r²SCAN gives InKPSb₃ (space group No. 62) a mean atomic volume of 32 Å3/atom. r2SCAN+rVV10 gives Br₂NiPtS₂ (space group No. 166) a mean atomic volume of 21 Å3/atom. r²SCAN gives AlN₈Ti₇ (space group No. 225) a mean atomic volume of 9 Å3/atom. r²SCAN predicts that As₂Ca₃F₄Hf (space group No. 164) has a mean atomic volume of 17 Å3/atom. r²SCAN predicts that C₅S₇Sc₁₂ (space group No. 10) has a mean atomic volume of 16 Å3/atom. r²SCAN gives CuGaO₆Ti₂ (space group No. 12) a mean atomic volume of 13 Å3/atom. r²SCAN predicts that TmCoH3 (space group Cmcm) has a mean atomic volume of 9 Å3/atom. r²SCAN gives ZrSn3O8 (space group Pmmm) a mean atomic volume of 12 Å3/atom. r²SCAN gives Co2MnSn (space group Fm-3m) a mean atomic volume of 13 Å3/atom. In experiments on it, the volume is 13.57 Å³/atom (diffraction). HSE predicts that GeHf₃O₁₆Zr₄ (space group No. 1) has a mean atomic volume of 11 Å3/atom. HSE06+D3 gives GeInSe (space group No. 166) a mean atomic volume of 26 Å3/atom. r²SCAN gives Fe₃Mg₂N₈Si₃ (space group No. 1) a mean atomic volume of 11 Å3/atom.